Calculated properties

compound & space group & case & expt. & method & volume [Å³/atom] \\
\hline
Y2TiSiO7 & Cm & - & - & DFT-r2SCAN & 13.9 \\
face-centered cubic tantalum & - & - & Ta (P-421m): volume = 18.34 Å³/atom (diffraction) & DFT-PBE & 18.9 \\
BaSrBi6 & #123 & - & - & PET-OMAD-S (machine-learned potential) & 31.7 \\
MgZnGe2O6 & #146 & at p = 6 GPa & - & PET-OMAD-S (machine-learned potential) & 9.5 \\
Hg2ZnSSe2 & Cm & - & - & DFT-PBE & 26.9 \\
Na3AlCSe & #46 & (001) in-plane biaxial strain of -1% & - & DFT-PBEsol & 19.7 \\
AgCd & #227 & - & AgCd (Pm-3m): volume = 18.46 Å³/atom (diffraction) & DFT-r2SCAN & 18.8 \\
AgGa & Pm-3m & - & volume = 15.94 Å³/atom (diffraction) & PET-OMAD-S (machine-learned potential) & 16.8 \\